compound & symmetry & theory & volume per atom [Å3/atom] & measured \\
\hline
SmOF & #166 & SevenNet-l3i5 (machine-learned potential) & 14.6 & - \\
cesium gold germanide Cs$_{3}$AuGe$_{4}$ & #59 & r2SCAN meta-GGA & 36.8 & volume 35.69 Å³/atom (diffraction) \\